Calculated properties

We ran GGA-PBEsol on GeSiO$_4$ (space group C222$_1$) and found that its highest Γ-point phonon frequency of the simulation cell is 1089 cm-1.
When the lead zinc cadmium telluride Pb$_{10}$ZnCdTe$_{12}$ (space group C2/m) is calculated with r²SCAN, the formation energy from the elements is -0.45 eV per atom.
When the (010) surface of InGaAlAs3 (space group Imm2) (6.2 Å film) is calculated with LDA, the EA is 4.86 eV.
When a vanadium-for-Mo substitution in MoWS$_2$Se$_2$ (space group P-6m2) (substituted fraction x = 1/4) is calculated with LDA, the calculated widest DOS gap near the Fermi level E$_F$ is 0.661 eV and the calculated energy of the lowest unoccupied state relative to the highest occupied state is 0.000 eV. Experiment gives MoWS2Se2 (alloy, P63/mmc) an optical gap of 1.74 eV (nanostructure, UV-Vis absorbance).